tetragonal HfPdAl2 (space group P4/mmm, #123), cell parameters taken from HfPdGa2
functional: PBEsol
bulk resistivity at room temperature: 13 μΩ-cm

cubic Tl3SO4F (space group P-43m, #215), cell parameters taken from Cs3SO4F
functional: HSE06+BSE
BSE refractive index at 589 nm: 2.004

tetragonal Fe2Co2PtNi (space group P4/mmm, #123)
functional: r2SCAN+SOC
magnetic moment per atom: 1.8 μ_B/atom

orthorhombic CaO3 (space group Aea2, #41)
functional: AFQMC
atomisation energy per atom: 4.053 eV per atom

monoclinic SrO2 (space group C2/c, #15)
functional: PET-OMAD-S (machine-learned potential)
average volume per atom: 15 Å³/atom
lab value: SrO2 (I4/mmm): volume = 13.76 Å³/atom (diffraction)

anatase HfO2 (space group I41/amd)
functional: PBEsol
relative energy E_rel (reference: Pca21 structure): 19.60 meV/atom

rhombohedral VNbMoP3 (space group R3, #146)
functional: WC
density of electronic states g(E) within roughly 0.2 eV on either side of the Fermi level: 0.502 states/eV per atom

Cd4MgHgSe5Te (space group Cm)
functional: PBEsol
average volume per atom: 29 Å³/atom

zinc-blende ZnSe (space group F-43m, #216), uniaxial strain ε = +0.5% along [110]
functional: r²SCAN
calculated band-gap energy: 1.9 eV
lab value: ZnSe (F-43m): band gap = 2.7 eV (p-type)

rhombohedral V2Mo3 (space group R-3m, #166)
functional: r²SCAN
average volume per atom: 15 Å³/atom

rhombohedral ordered In0.8Al0.2P (space group R3m, #160)
functional: PBEsol
lowest q = 0 optical phonon frequency ν_opt (minus sign if imaginary): 39.46 cm^-1

AgAlO2 (space group P63/mmc), +0.75% uniaxial strain along [1-100]
functional: PBEsol
lowest q = 0 optical phonon frequency ν_opt (minus sign if imaginary): 50.80 cm^-1
κl,avg (300 K): 39.50 W m⁻¹ K⁻¹
phonon thermal conductivity perpendicular to the c-axis at 300 K: 42.55 W m⁻¹ K⁻¹
lattice thermal conductivity κL along c at 300 K: 33.41 W m⁻¹ K⁻¹
isotropic average of the lattice thermal conductivity tensor at 300 K in the absence of isotopic disorder: 40.01 W m⁻¹ K⁻¹

orthorhombic ordered In0.5Al0.5Sb (space group Pmmn, #59)
functional: HISS
remark: doubtful: it relaxed to a cell whose proportions differ from the given one's by over 8%
calculated band-gap energy: 0.0 eV

trigonal LiTlZrF6 (space group P312, #149)
functional: r²SCAN
lowest q = 0 optical phonon frequency ν_opt (minus sign if imaginary): 49.16 cm^-1
direction-averaged optical dielectric constant: 2.297
direction-averaged n(0): 1.516
Δn (ne − no): 0.023

Ba2N2Br (space group C2/c), -2.4% uniaxial strain along [100]
functional: HSE06
calculated band-gap energy: 0.0 eV

ZrTiN2 (space group R-3m)
functional: PBEsol
phonon contribution to the basal-plane electrical resistivity at 300 K: 15.84 μΩ-cm
phonon-limited resistivity along the c axis at 300 K: 14.61 μΩ-cm
e-ph coupling constant: 0.695
electronic mean free path at T = 300 K: 4.585 nm

rhombohedral HgBiAs (space group R3m, #160)
functional: PET-OMat-S (machine-learned potential)
remark: doubtful: it relaxed to a cell whose proportions differ from the given one's by over 8%
average volume per atom: 32 Å³/atom

cubic Ba2SrSO6 (space group Fm-3m, #225)
functional: TASK
me*: 0.68 m_0

cubic CaLaPdZn (space group F-43m, #216)
functional: LDA
heat of formation: -0.5 eV per atom

cubic LiPtIn2 (space group Fm-3m, #225)
functional: PBEsol
cell parameter a: 6.511 Å
mass per unit volume: 10.39 g/cm^3
average nearest-neighbor distance ⟨dNN⟩: 2.819 Å

tetragonal TaWN (space group P4/nmm, #129)
functional: PET-OMAD-S (machine-learned potential)
C44: 151.9 GPa
Poisson's ratio from the Hill-averaged bulk and shear moduli: 0.283
polycrystalline P-wave velocity: 5.608 km/s
transverse sound velocity vt of the polycrystalline aggregate: 3.084 km/s
Debye characteristic temperature from elastic data: 443.7 K

rhombohedral FrScSe2 (space group R-3m, #166)
functional: r2SCAN+D3(BJ)-ATM
me*: 0.53 m_0

rhombohedral BaIrAs2 (space group R-3m, #166)
functional: PBEsol
heat of formation: -0.7 eV per atom

tetragonal NbMoN (space group P4/nmm, #129)
functional: MS-B86bl
average volume per atom: 12 Å³/atom

tetragonal Ru2GeAl (space group P4/mmm, #123)
functional: LDA
average volume per atom: 13 Å³/atom

La4O4TeS (space group Cmmm), +1.6% biaxial strain in the (100) plane
functional: r²SCAN
lowest q = 0 optical phonon frequency ν_opt (minus sign if imaginary): 40.81 cm^-1
direction-averaged optical dielectric constant: 5.609
direction-averaged n(0): 2.368

LiAs3O8 (space group C2/m)
functional: SevenNet-0 (machine-learned potential)
remark: without LO-TO splitting
ω_max(Γ): 950 cm^-1

rhombohedral LuZnPO (space group R-3m, #166), uniaxial strain ε = -0.8% along [1-100]
functional: r2SCAN0
calculated minimum direct band gap: 2.590 eV

tetragonal ordered Mg0.6Zn0.4Se (space group I-4m2, #119), uniaxial strain ε = +1% along [110]
functional: HISS
calculated minimum direct band gap: 3.409 eV

tetragonal SrHfPt2 (space group P4/mmm, #123)
functional: SevenNet-l3i5 (machine-learned potential)
B0: 104 GPa

Mo3Ag (space group Immm)
functional: MACE-MPA-0 (machine-learned potential)
remark: without LO-TO splitting
ω_max(Γ): 185 cm^-1

trigonal Ti3Zn2Ga (space group P-3m1, #164)
functional: HSE06
calculated band-gap energy: 0.0 eV